Crystal & Symmetry & Functional & Cell volume per atom [Å3/atom] & measured \\
\hline
spinel Fe2O4Zn & - & r²SCAN & 10.7 & volume = 10.74 Å³/atom (diffraction) \\
O6Ta2Ti & P42/mnm, #136 & r²SCAN & 11.6 & - \\